At the OFR2 level, PtWTe4 (R-3m) (remark: doubtful: it includes the strain energy of another functional's geometry) shows a ΔE_f of -0.09 eV per atom.

At the PBEsol level, Ti4CoCu3 (I4mm) ((001)-plane biaxial strain: +0.8%) shows a computed band gap of 0.00 eV.

According to DD-r2SCANH, ramsdellite titanium dioxide (Pnma) (uniaxial strain ∥ [010]: +3%) has a computed direct gap E_g,dir of 4.502 eV. Experiment gives unstrained TiO2 (anatase, I41/amd) a smallest direct gap of 3.5 eV.

At the r2SCAN+D3(BJ) level, beta-indium monoselenide (+2% biaxial strain in (0001), no Poisson relaxation) shows a computed band gap of 0.56 eV. In experiments on unstrained InSe (P63/mmc), the band gap is 1.27 eV (300 K, optical absorption).

At the SG4 level, AgZnPS2O2 (C2) shows a volume of 17.6 A^3/atom.

According to PET-OMAD-S (machine-learned potential), VCuAl (P4/nmm) has a bulk modulus K of 137 GPa.

At the TASK level, Co2PtNi3 (P3m1) (-3.6% biaxial strain in (0001), no Poisson relaxation) shows a net magnetic moment μ of 1.03 Bohr magnetons per atom.

According to HSE06+D3, carbon diselenide (Pnma) (P = 2 GPa) has a longest C–neighbour distance in the first coordination sphere of 1.686 Å and a ΔV/V_0 of -22.90 %.